First-principles data

Calculations on Pt<sub>3</sub>Ag<sub>2</sub>Cu [P-3m1] (-1% uniaxial strain along [11-20]) with PET-MAD-S 1.6 (machine-learned potential) yield a volume per atom of 15.2 Å^3/atom.
Calculations on MgLiVO<sub>4</sub> [Cmcm] (at 2.5 GPa) with vdW-DF2 yield a volume per atom of 11.0 Å^3/atom. In the lab, MgLiVO4 (Cmcm) at ambient pressure shows a volume of 10.80 Å³/atom (293 K, diffraction).